First-principles data

| Compound | Space group | Case | Functional | Remark | Result | experiment |
|---|---|---|---|---|---|---|
| alpha-TiNBr | - | - | r2SCAN+D3 | - | magnetic moment per atom 0.00 μB per atom | - |
| Nb5Sr2O10 | Amm2 | - | r²SCAN | - | mass density 5.66 g/cc; E_compound − E_competing phases 7 meV atom⁻¹; E_coh 6.65 eV per atom; electronic DOS g(EF) 0.12 per eV per atom | - |
| Na2CO3 | Pmmn | - | PBE | - | V/N 13.0 Å³/atom | Na2CO3 (C2/m): volume = 11.56 Å³/atom (295 K, diffraction) |
| Au4Li2S3 | I-42m | - | HSE06 | - | theoretical E_gap 1.89 eV | - |
| Mn3Cu2Na2O10 | C2/m | - | r2SCAN+U | the magnetic order is undecided | largest site-resolved magnetic moment 2.67 μ_B; μ0M 0.29 T; ferromagnetic stabilization energy relative to the lowest competing magnetic order -22 meV per magnetic atom | - |
| Ir2CaO6 | P-31m | - | PBE | - | largest site-resolved magnetic moment 0.64 μ_B; μ0M 0.00 T; ferromagnetic stabilization energy relative to the lowest competing magnetic order -16.3 meV per magnetic atom | - |
| CoMnB2O6 | R-3 | - | r2SCAN+U | - | theoretical E_gap 1.92 eV | - |
| PON | Cmmm | spin polarisation off | r²SCAN | - | V/N 8.0 Å³/atom | - |
| CoFe2MnB4 | Pm | - | r²SCAN | - | E_compound − E_competing phases 33 meV atom⁻¹; electronic DOS g(EF) 0.42 per eV per atom | - |
| VTa2C2 | R3m | - | r²SCAN | - | magnetic moment per atom 0.00 μB per atom | - |
| 1H-AlCaSi | P-6m2 | - | r2SCAN+rVV10 | - | E_form -0.45 eV per atom | - |
| B2 TlSm | - | - | PBE | 4f levels left out | theoretical E_gap 0.00 eV | - |
| CdBi4Te7 | P-3m1 | - | r2SCAN+rVV10 | - | mass density 7.55 g/cc; E_compound − E_competing phases 10 meV atom⁻¹; E_coh 2.72 eV per atom | - |
| In12Ir5 | P4/mmm | - | r²SCAN | - | E_compound − E_competing phases 24 meV atom⁻¹ | - |
| K2RuS2 | Immm | - | r²SCAN | - | magnetic moment per atom 0.00 μB per atom | - |
| Th2BiON | I-4m2 | - | r2SCANh | - | theoretical E_gap 1.08 eV | - |
| Re | Pm-3n | no spin | PBE | - | E_form 0.17 eV per atom | - |
| NiYCsF6 | F-43m | - | r2SCAN+U | - | modulus of rigidity 38 GPa; Young modulus 99 GPa | - |
| CoO2H | P212121 | - | r2SCAN+rVV10 | - | E_form -1.29 eV per atom | - |
| Fe3O4 | I41/amd | gap: HSE06, wavelength: 589, thickness: 500 | r2SCAN+U | - | theoretical Kane parameter Ep for the transition across the lowest direct bandgap 0.05 eV | - |
| Ga9Ni11 | P4/m | spin polarisation off | r²SCAN | - | V/N 11.8 Å³/atom | - |
| CoFeF7 | Imma | - | r²SCAN | - | V/N 13.6 Å³/atom | - |
| TaTmSr2O6 | P21/c | - | PBE | - | V/N 14.1 Å³/atom | volume = 13.90 Å³/atom (diffraction) |
| YLuLi2Te4 | P-3m1 | - | r2SCAN+rVV10 | - | magnetic moment per atom 0.00 μB per atom | - |